tetragonal PbGa2 [I4/mmm] by DFT (PBEsol) -> cell volume per atom 22.2 A^3/atom
tetragonal InAl4Sb2As3 [I-4m2] by SevenNet-0 (machine-learned potential) -> cell volume per atom 27.1 A^3/atom
chalcopyrite MgSiAs2 [I-42d], -3% biaxial strain in the (100) plane by SCAN -> cell volume per atom 22.5 A^3/atom
tetragonal NiGaSe2 [P-4m2], at 3 GPa by mBEEF -> cell volume per atom 20.2 A^3/atom
monoclinic BaAg2GeSe3S [Cm], -1.5% biaxial strain in the (010) plane by PET-MAD-S 1.6 (machine-learned potential) -> cell volume per atom 25.7 A^3/atom
monoclinic La4Pt2Pd2As3P [C2] by DFT (PBEsol) -> cell volume per atom 21.4 A^3/atom
monoclinic InSb3S2Te4 [Pm], +2% biaxial strain in the (001) plane by SevenNet-0+D3(BJ) (machine-learned potential) -> cell volume per atom 28.8 A^3/atom
cubic HfSi [F-43m] by MS-PBEl -> cell volume per atom 27.9 A^3/atom; vs experiment: HfSi (Pnma): volume = 16.97 Å³/atom (diffraction)
orthorhombic Ti2Cu3Ag3 [Pmm2], +1.2% biaxial strain in the (001) plane by EAM (force field) -> cell volume per atom 15.9 A^3/atom
orthorhombic ordered InAs0.2Sb0.8 [Cmmm] by DFT (PBEsol) -> cell volume per atom 26.1 A^3/atom
tetragonal Fe2TeS6 [P42/mnm], at 10 GPa by PET-OMat-S (machine-learned potential) -> cell volume per atom 16.7 A^3/atom
D019 Fe3Ge, +2.4% uniaxial strain along [0001] by r2SCAN meta-GGA -> cell volume per atom 12.4 A^3/atom; vs experiment: unstrained Fe3Ge (P63/mmc): volume = 12.21 Å³/atom (diffraction)
trigonal Sc6C [P-31m] by HSE06 hybrid DFT -> cell volume per atom 22.4 A^3/atom
hexagonal Ne [P63/mmc] by DFT-LDA -> cell volume per atom 14.3 A^3/atom
Ba3WO6 [Fm-3m] by r2SCAN meta-GGA -> cell volume per atom 17.4 A^3/atom
tetragonal FeRh4AgGa2 [P4/mmm] by PET-OMat-S (machine-learned potential) -> cell volume per atom 14.3 A^3/atom
C12H10Cl2HgN2O4 [P-1], -3% biaxial strain in the (001) plane by r²SCAN+D3(BJ) -> cell volume per atom 10.6 A^3/atom; vs experiment: unstrained C12H10Cl2HgN2O4 (P-1): volume = 11.63 Å³/atom (298 K, diffraction)
tetragonal SrAg6Si2 [P4/mmm] by SCAN+rVV10 -> cell volume per atom 18.5 A^3/atom
orthorhombic LaRu2Si [Cmcm], at 4 GPa by DFT (PBEsol) -> cell volume per atom 18.1 A^3/atom
trigonal Nb2Co8NiTa [P3m1] by SevenNet-0 (machine-learned potential) -> cell volume per atom 12.3 A^3/atom
Ti4W5 [P-3m1], -2% biaxial strain in the (10-10) plane by HSE03 -> cell volume per atom 15.7 A^3/atom
orthorhombic Ir2Pd2CoNi3Si4 [Fmm2], Fmm2 order by r2SCAN meta-GGA -> cell volume per atom 12.3 A^3/atom
orthorhombic Sc2Zn3Si [Fmmm] by r2SCAN meta-GGA -> cell volume per atom 16.7 A^3/atom
hexagonal BaCaNH [P63mc] by LAK -> cell volume per atom 19.9 A^3/atom
tetragonal BaSnCl4 [P4/mmm] by r²SCANh -> cell volume per atom 30.0 A^3/atom
tetragonal ZrRu5Si4 [P4/mmm] by CHGNet 0.3.0 (machine-learned potential) -> cell volume per atom 13.7 A^3/atom
C3H12AlN [R3m], at 1 GPa by optB88-vdW -> cell volume per atom 8.5 A^3/atom
Cu3Sn4 [P-3m1] by PET-OMat-S (machine-learned potential) -> cell volume per atom 21.3 A^3/atom
monoclinic Sc3AsOS2 [C2/m] by DFT (PBEsol) -> cell volume per atom 18.6 A^3/atom
trigonal Ce2AgAuSi2 [P3m1] by DFT (PBEsol) -> cell volume per atom 21.1 A^3/atom
monoclinic MoSeTe [C2/m] by rev-vdW-DF2 -> cell volume per atom 23.6 A^3/atom
cubic perovskite RbCaH3, +2.4% biaxial strain in the (001) plane by HSE03 -> cell volume per atom 19.3 A^3/atom; vs experiment: unstrained RbCaH3 (Pm-3m): volume = 18.80 Å³/atom (diffraction)